Calculated properties

Pb2HfRuO6 (lead hafnium ruthenium oxide) [C2/m] by SevenNet-l3i5 (machine-learned potential) => bulk modulus 175 GPa
CoSi (cobalt silicide) [P63/mmc] by DFT (PBEsol) => bulk modulus 199 GPa [measured: CoSi (P213): bulk modulus = 207 GPa]
WZ GaAs by DFT-LDA => bulk modulus 76 GPa [measured: GaAs (F-43m): bulk modulus = 76 GPa (polycrystal, 298 K)]
LuSi2NbO8 [I-4m2] by MACE-MPA-0+D3(BJ) (machine-learned potential) => bulk modulus 211 GPa
PtZn2 intermetallic [Fm-3m] by PET-OMat-S (machine-learned potential) => bulk modulus 96 GPa
MgSiO3 [Imm2] by SevenNet-0 (machine-learned potential) => bulk modulus 160 GPa [measured: MgSiO3 (perovskite type, Pnma): bulk modulus = 260 GPa]
Ba2PbSnF8 (barium lead tin fluoride) [P4mm] by PET-MAD-S 1.6+D3(BJ) (machine-learned potential) => bulk modulus 40 GPa
NaCaLaCl6 [P312] by AM05 => bulk modulus 29 GPa
GeSi4C5 [P3m1] by PET-OMAD-S (machine-learned potential) => bulk modulus 206 GPa
Laves phase KBi2 by DFT (PBEsol) => bulk modulus 33 GPa
RbHgBr3 (rubidium mercury bromide) [Pm-3m] by DFT-LDA => bulk modulus 34 GPa
InScZnO4 (indium scandium zinc oxide) [R3m] by SevenNet-l3i5 (machine-learned potential) => bulk modulus 140 GPa
TiC (titanium carbide) [F-43m], using the SnC cell parameters by PET-OMat-S (machine-learned potential) => bulk modulus 67 GPa [measured: unstrained TiC (Fm-3m): bulk modulus = 240 GPa]
CdSiN2 [R3m] by PET-OMat-S+D3(BJ) (machine-learned potential) => bulk modulus 145 GPa
SrSnHf2O6 [P4/mmm] by MACE-MPA-0 (machine-learned potential) => bulk modulus 167 GPa
PtPdGe2 (platinum palladium germanide) [P21/m] by PET-OMat-S (machine-learned potential) => bulk modulus 132 GPa
In2ScGaO6 [P-6m2] by DFT (PBEsol) => bulk modulus 175 GPa
wurtzite InP [P63mc] by SCAN => bulk modulus 69 GPa [measured: InP (zincblende, F-43m): bulk modulus = 71.1 GPa (300 K, derived from measured elastic constants, ultrasonic wave velocity)]
RuPdZn2 intermetallic [Pmm2] by PET-MAD-S 1.6 (machine-learned potential) => bulk modulus 161 GPa
Ni3ISn2N [R3m] by MACE-MPA-0 (machine-learned potential) => bulk modulus 56 GPa
In2Ga3N5 [C2] by SevenNet-l3i5 (machine-learned potential) => bulk modulus 152 GPa
ordered Cd0.5Zn0.5S0.5Se0.5 [R3m] by MACE-MPA-0+D3(BJ) (machine-learned potential) => bulk modulus 60 GPa
HfN (hafnium nitride) [Fm-3m], using the TiN cell parameters by DFT (PBEsol) => bulk modulus 636 GPa [measured: unstrained HfN (rock salt, Fm-3m): bulk modulus = 306 GPa]
BiAl3O6 (bismuth aluminum oxide) [R3] by DFT (PBE) => bulk modulus 172 GPa